Simulation summary

compound	symmetry	case	functional	remark	result	expt.
Al2 La1 Si2	P3̄m1	in the MgAl₂Si₂ lattice	DFT (PBEsol)	-	DOS within ~0.2 eV of E_F 0.350 states/eV per atom	-
Ge2 Sc2 Se7	C2/m	-	rSCAN	doubtful: it includes the strain energy of another functional's geometry	heat of formation -0.8 eV per atom	-
Hf2 Pt1 V3	R3̄m	-	DFT-LDA	doubtful: it includes the strain energy of another functional's geometry	heat of formation -0.4 eV per atom	-
hexagonal boron nitride	-	-	MN15	-	calculated lowest direct bandgap 7.557 eV	BN (hexagonal (h-BN), P63/mmc): smallest direct gap = 6.45 eV (film, doped, 300 K, photocurrent excitation spectroscopy)
Li2 Ra1 Se4 Sn1	I4̄2m	-	PET-MAD-S 1.6 (machine-learned potential)	-	mean atomic volume 29 A^3/atom	-
Cu1 Hg2 S4 Sb1	I4̄2m	-	HSE06 hybrid DFT	-	calculated lowest direct bandgap 1.519 eV; orientationally averaged effective hole mass (harmonic average) 0.773 m_0	-
Mg3ZnS4	R-3m	-	PET-MAD-S 1.6 (machine-learned potential)	-	mean atomic volume 17 A^3/atom	-
Rh10 Sc1 Zr1	C2/m	-2.25% [100] uniaxial strain, lateral dimensions fixed	HISS	-	DOS within ~0.4 eV of E_F 0.639 states/eV per atom; strain energy 8.435 meV/atom; σ (uniaxial, tension positive) -8.727 GPa	-